crystal, symmetry, case, functional, remark, highest-frequency Γ mode without LO–TO splitting [cm⁻¹], experiment
AlIn₂Sb₂As, "P3m1, trigonal", -, r²SCAN, without LO-TO splitting, 349, -
α-nickel(II) sulfide, "P6₃/mmc, hexagonal", +2.4% biaxial strain in the (11-20) plane, PET-OMat-S (machine-learned potential), without LO-TO splitting, 276, unstrained NiS (R3m): highest zone-centre phonon = 370 cm⁻¹ (Raman)